DFT results

Within rVV10, Sn2VReS8 in Imm2 is found to have a density of states within about 0.4 eV of the Fermi level of 0.209 states/eV per atom.

Within r2SCAN meta-GGA, Al5CoNiTi4 in Pm, monoclinic (-2% (010) biaxial strain) is found to have a density of states within about 0.4 eV of the Fermi level of 0.537 states/eV per atom and a mean in-plane stress, positive in tension of -5.326 GPa.

Within DFT-LDA, Mo3S7SeV in P3m1, trigonal is found to have a density of states within about 0.4 eV of the Fermi level of 0.194 states/eV per atom, a spin polarisation near the Fermi level of -8.99 % and a largest spin moment on one atom of 0.570 μB.

Within mBEEF, CrCu2Se4 in Ama2, orthorhombic is found to have a density of states within about 0.4 eV of the Fermi level of 0.553 states/eV per atom, a spin polarisation near the Fermi level of 30.87 % and a largest spin moment on one atom of 2.273 μB.

Ag4AlGaY6 in C2/m, monoclinic (+2.4% (010) biaxial strain) was studied in r2SCAN meta-GGA, where its density of states within about 0.4 eV of the Fermi level equals 0.735 states/eV per atom, its energy relative to the unstrained cell equals 9.120 meV/atom and its mean in-plane stress, positive in tension equals 2.442 GPa.

Within r2SCAN meta-GGA, Ag4Se8Sn3 in R-3m, rhombohedral (-1.6% (11-20) biaxial strain) is found to have a density of states within about 0.4 eV of the Fermi level of 0.255 states/eV per atom, an energy relative to the unstrained cell of 3.718 meV/atom and a mean in-plane stress, positive in tension of -1.479 GPa.

Ni6Se7Te in Cm, monoclinic was studied in r²SCAN+rVV10, where its density of states within about 0.4 eV of the Fermi level equals 0.448 states/eV per atom.

Within DFT (PBEsol), B6V5 in Cmmm, orthorhombic (under biaxial strain of +2.4% in the (001) plane, other dimensions fixed) is found to have a density of states within about 0.4 eV of the Fermi level of 0.400 states/eV per atom, an energy relative to the unstrained cell of 21.78 meV/atom and a mean in-plane stress, positive in tension of 16.25 GPa.

Within r²SCAN+rVV10, AsB2N in P3m1, trigonal (at the lattice parameters of B2NP) is found to have a density of states within about 0.4 eV of the Fermi level of 0.284 states/eV per atom.

BaSrMn4O8 in P-31m was studied in r2SCAN meta-GGA, where its density of states within about 0.4 eV of the Fermi level equals 0.326 states/eV per atom, its spin polarisation near the Fermi level equals 100 % and its largest spin moment on one atom equals 3.694 μB.

Ag5Al6 in Immm was studied in HSE06 hybrid DFT, where its density of states within about 0.4 eV of the Fermi level equals 0.278 states/eV per atom.

Within HSE06 hybrid DFT, Sc4ZnAuAg6 in I4mm is found to have a density of states within about 0.4 eV of the Fermi level of 0.245 states/eV per atom.

CoIn2 in Fddd, orthorhombic (pressurized to 2.5 GPa) was studied in HSE06 hybrid DFT, where its density of states within about 0.4 eV of the Fermi level equals 0.441 states/eV per atom.

Ge2Ni3Ti in P6_3/mmc, hexagonal was studied in OFR2, where its density of states within about 0.4 eV of the Fermi level equals 0.711 states/eV per atom.

Within DFT-LDA, InB6As3Sb4 in R3m is found to have a density of states within about 0.4 eV of the Fermi level of 0.164 states/eV per atom.

Within r²SCAN+SOC, MoNb10 in C2/m, monoclinic (pressurized to 8 GPa) is found to have a density of states within about 0.4 eV of the Fermi level of 1.203 states/eV per atom.

CoFe9Mn2 in P-6m2, hexagonal (uniaxial strain ∥ [0001]: -3%) was studied in DFT (PBEsol), where its density of states within about 0.4 eV of the Fermi level equals 1.243 states/eV per atom and its spin polarisation near the Fermi level equals 1.66 %.

CoFe3Zr2 in P6_3/mmc, hexagonal was studied in N12, where its density of states within about 0.4 eV of the Fermi level equals 1.202 states/eV per atom, its spin polarisation near the Fermi level equals -18.11 % and its largest spin moment on one atom equals 1.519 μB.

Within AM05+U, O4TiW in I4_1md, tetragonal is found to have a density of states within about 0.4 eV of the Fermi level of 0.493 states/eV per atom.

Within r²SCAN+rVV10, Nb2Sn3SSe9 in P3m1 is found to have a density of states within about 0.4 eV of the Fermi level of 0.281 states/eV per atom.

Ca2O8V3 in C2/m, monoclinic (+0.75% (001) biaxial strain) was studied in DFT-LDA, where its density of states within about 0.4 eV of the Fermi level equals 0.428 states/eV per atom, its spin polarisation near the Fermi level equals 95.13 % and its largest spin moment on one atom equals 1.087 μB.

Within DFT (PBEsol), Pd2PuSi2 in I4/mmm, tetragonal (+2.4% (110) biaxial strain) is found to have a density of states within about 0.4 eV of the Fermi level of 1.609 states/eV per atom, an energy relative to the unstrained cell of 9.849 meV/atom and a mean in-plane stress, positive in tension of 4.430 GPa.

Within r2SCAN meta-GGA, Cu3Mo13 in Amm2, orthorhombic is found to have a density of states within about 0.4 eV of the Fermi level of 0.769 states/eV per atom.

Within HISS, MgPb2 in Pnma is found to have a density of states within about 0.4 eV of the Fermi level of 0.411 states/eV per atom.

Mn7CuO8 in P4/mmm (on the lattice of Mg7CuO8) was studied in DFT (PBEsol), where its density of states within about 0.4 eV of the Fermi level equals 0.545 states/eV per atom, its spin polarisation near the Fermi level equals 16.67 %, its shear modulus (Hill average) equals 45.49 GPa, its Young's modulus (Hill average) equals 124.5 GPa, its elastic constant C11 equals 216.9 GPa and its elastic constant C12 equals 129.9 GPa.

Within HSE06 hybrid DFT, Fe3MnNi12 in P4/mmm, tetragonal is found to have a density of states within about 0.4 eV of the Fermi level of 0.171 states/eV per atom, a spin polarisation near the Fermi level of 15.74 % and a largest spin moment on one atom of 3.877 μB.

Within DFT-LDA, holmium polonide in I4/mmm, tetragonal (+1% (001) biaxial strain) is found to have a density of states within about 0.4 eV of the Fermi level of 5.013 states/eV per atom and a largest spin moment on one atom of 3.312 μB.

Within DFT (PBEsol), AgBi2Pd9 in P4/mmm, tetragonal is found to have a density of states within about 0.4 eV of the Fermi level of 0.649 states/eV per atom, a shear modulus (Hill average) of 47.29 GPa, a Young's modulus (Hill average) of 129.3 GPa, an elastic constant C11 of 202.0 GPa, an elastic constant C12 of 145.7 GPa and an elastic constant C13 of 142.5 GPa.

Within rev-vdW-DF2, C6Ge2Si5Zr3 in P3m1, trigonal is found to have a density of states within about 0.4 eV of the Fermi level of 0.225 states/eV per atom.

Fe7InCN in F-43m was studied in HISS (remark: doubtful: the cells may be in different spin or electronic states, so their differences needn't come from the stated change), where its density of states within about 0.4 eV of the Fermi level equals 0.272 states/eV per atom, its spin polarisation near the Fermi level equals -41.27 % and its largest spin moment on one atom equals 3.132 μB.

Within revTPSS, MoN2Ta3 in P3m1, trigonal is found to have a density of states within about 0.4 eV of the Fermi level of 0.520 states/eV per atom.

Within AM05, VAu4 in C2/m is found to have a density of states within about 0.4 eV of the Fermi level of 0.793 states/eV per atom and a largest spin moment on one atom of 2.018 μB. As measured, VAu4 (I4/m) has an ordered moment of 1 μB (for V, pulsed-field magnetization).